Calculated properties

DFT (PBEsol) gives Pd (Fm-3m) a volume per atom of 14.5 Å³ per atom. In experiments on Pd (Fm-3m), the volume is 14.75 Å³/atom (diffraction).

WC predicts that B2 RhFe (Pm-3m) has a density of states N(E) averaged over approximately EF ± 0.2 eV of 1.044 states/eV per atom, a ⟨vF⟩ of 3.028 10⁵ m/s, a spin polarization near EF of -75.39 %, a largest on-site spin moment of 3.081 μ_B, a VRH shear modulus G of 86.63 GPa and an E_VRH of 229.9 GPa. Experimentally, it has an ordered moment of 3.2 μB (CsCl type, for Fe, ferromagnetic phase, neutron diffraction) and a Young's modulus of 170 GPa (measured Young's modulus).

DFT (r2SCAN) predicts that Zn2SeTe (R3m) (under uniaxial strain of +3% in the [0001] direction, other dimensions fixed) has a strain energy Es of 6.699 meV per atom and a uniaxial stress σ (positive in tension) of 3.070 GPa.

DFT (r2SCAN) predicts that baddeleyite-type HfO2 (-2.25% (001) biaxial strain, out-of-plane dimension fixed) (remark: doubtful) has a harmonic average of the effective mass of holes over crystal directions of 3.606 mₑ and a strain energy Es of 22.93 meV per atom.

DFT (PBE) gives NiS3 (Pmmm) a ΔHf of 0.18 eV atom⁻¹.

SCAN predicts that GaAgCs2Cl6 (P-3m1) (uniaxially strained by +2.4% along [0001]) (remark: doubtful) has a harmonic average of the effective mass of holes over crystal directions of 4.752 mₑ.

DFT (PBEsol) predicts that ZnSnO3 (C2/m) has a CBM effective mass of 0.22 mₑ.

revPBE gives CaAg2O2 (C2/c) a bulk modulus K of 39 GPa.

revPBE gives NbTa (P4/nmm) (ordered P4/nmm structure with 25% unlike-atom pairs) a density of states N(E) averaged over approximately EF ± 0.4 eV of 1.362 states/eV per atom.

DFT (r2SCAN) gives NbBiPb2O6 (P4/mmm) (under 2 GPa) a unit-cell edge length a of 4.217 angstrom, a unit cell dimension c of 8.412 angstrom, a calculated density of 9.016 g cm⁻³, a mean nearest-neighbor separation of 2.224 angstrom, a smallest first-neighbour distance of lead of 2.973 angstrom and a maximum first-shell Pb–neighbour separation r_max of 2.987 angstrom.

MACE-MPA-0 (machine-learned potential) predicts that Al5Nb (R-3c) has a C44 of 84.30 GPa.

DFT (PBEsol) gives a 2D form of Ge5SiP6 (+1.2% in-plane biaxial strain) a mean nearest-neighbor separation of 2.336 angstrom, a thickness excluding van der Waals radii of 4.824 angstrom, a smallest first-neighbour distance of phosphorus of 2.260 angstrom and a maximum first-shell P–neighbour separation r_max of 2.386 angstrom.

DFT (PBE) gives Mo2S3Te (P3m1) a calculated bandgap energy of 0.31 eV.

DFT (r2SCAN) gives SnTiSr2O6 (P4/mmm) (remark: doubtful: it includes the strain energy of another functional's geometry) a ΔHf of -2.98 eV atom⁻¹.

MACE-MPA-0 (machine-learned potential) predicts that Pt2GeSi (P21/c) has a volume per atom of 16.0 Å³ per atom.

MACE-MPA-0 (machine-learned potential) predicts that CrMnY2O6 (P-6m2) has a C44 of 82.06 GPa.